First-principles data

CH3Cl (space group Cmc21) | PET-OMat-S+D3(BJ) (machine-learned potential) | V/N: 12.0 Å^3/atom
Y$_3$PdNiCuSi$_3$ (space group P-6), +1.2% biaxial strain in the (0001) plane | r²SCAN+rVV10 | V/N: 17.7 Å^3/atom
SnPbSSe (space group P2/m) | AM05 | V/N: 26.9 Å^3/atom
V$_4$CrMn (space group P4/mmm) | DFT (LDA) | V/N: 11.8 Å^3/atom
Hf$_2$CrMn (space group Fm-3m) | DFT-PBEsol | V/N: 15.8 Å^3/atom
C$_{14}$H$_8$Hg$_2$I$_4$S$_6$ (space group P-1), +1.5% biaxial strain in the (001) plane | r²SCAN+D3(BJ) | V/N: 18.4 Å^3/atom [observed: unstrained C14H8Hg2I4S6 (P-1): volume = 17.91 Å³/atom (100 K, diffraction)]
Sc$_2$PtGa (space group P4/mmm) | r²SCAN+rVV10 | V/N: 18.1 Å^3/atom
Co3Ag2Cu2 (space group Cm) | DFT-PBEsol | V/N: 12.6 Å^3/atom
RuSi2 (space group P4/mmm) | MACE-MPA-0 (machine-learned potential) | V/N: 14.2 Å^3/atom
Li$_2$CdSiS$_2$Se$_2$ (space group Fmm2) | DFT-r2SCAN | V/N: 22.1 Å^3/atom
SbCr$_2$AlO$_6$ (space group R3) | DFT-r2SCAN | V/N: 10.5 Å^3/atom
Sr$_2$Bi$_2$O$_2$Se$_3$ (space group C2/m), +1.5% biaxial strain in the (001) plane | DFT-PBEsol | V/N: 24.5 Å^3/atom [observed: unstrained Sr2Bi2O2Se3 (P21/c): volume = 24.33 Å³/atom (295 K, diffraction)]
C$_4$H$_6$N$_2$S$_2$Pb (space group Pmmn) | SevenNet-0+D3(BJ) (machine-learned potential) | V/N: 13.9 Å^3/atom
C$_{14}$H$_{14}$Cl$_2$N$_2$OZn (space group P-1), at 2 GPa | r²SCAN+D3(BJ) | V/N: 9.4 Å^3/atom [observed: C14H14Cl2N2OZn (P-1) at ambient pressure: volume = 11.29 Å³/atom (293 K, diffraction)]
Ga3AlSe2S2 (space group P3m1), -1.2% uniaxial strain along [1-100] | rev-vdW-DF2 | V/N: 23.2 Å^3/atom
Cs$_2$PbZn$_2$S$_4$ (space group C2/m), +0.8% biaxial strain in the (001) plane | DFT-r2SCAN | V/N: 28.2 Å^3/atom
BaAl$_4$ (space group I4/mmm), -1.5% biaxial strain in the (001) plane | DFT-PBEsol | V/N: 22.4 Å^3/atom
PdH$_2$ (space group Fm-3m) | DFT-r2SCAN | V/N: 7.3 Å^3/atom
PbSnZn$_2$Te$_4$ (space group P3m1) | PET-MAD-S 1.6 (machine-learned potential) | V/N: 36.0 Å^3/atom
HgWO$_4$ (space group C2/c) | DFT-HSE06 | V/N: 15.0 Å^3/atom [observed: volume = 13.47 Å³/atom (295 K, diffraction)]
HfNbF$_6$ (space group Fm-3m), +1% biaxial strain in the (111) plane | DFT-PBEsol | V/N: 17.5 Å^3/atom
PbSrSn$_2$O$_6$ (space group P4/mmm), at 6 GPa | PET-OMAD-S (machine-learned potential) | V/N: 13.0 Å^3/atom
In$_3$BP$_4$ (space group R-3m), at 6 GPa | DFT-PBEsol | V/N: 16.6 Å^3/atom
V3Cr4 (space group R-3), at 7.5 GPa | DFT-r2SCAN | V/N: 11.6 Å^3/atom
Mn$_2$Pd$_4$InSn (space group R-3m), no spin | BEEF-vdW | V/N: 16.0 Å^3/atom
B1 LiH | WC | V/N: 8.0 Å^3/atom [observed: volume = 8.16 Å³/atom (diffraction)]
Ag$_2$CdGeSe$_3$Te (space group Cm) | MACE-MPA-0 (machine-learned potential) | V/N: 28.9 Å^3/atom
Pb2SnHg2S5 (space group R3m) | DFT-r2SCAN | V/N: 23.8 Å^3/atom
ZrPdHg$_2$ (space group P4/mmm) | DFT-PBEsol | V/N: 19.3 Å^3/atom
La4Bi3Te (space group Cmmm) | PET-OMAD-S (machine-learned potential) | V/N: 35.2 Å^3/atom
Ba2CaRuSe6 (space group I4/m), +1.2% biaxial strain in the (001) plane | SevenNet-0 (machine-learned potential) | V/N: 28.7 Å^3/atom
TiTa$_4$Mn$_5$ (space group P4/mmm) | DFT-PBEsol | V/N: 13.6 Å^3/atom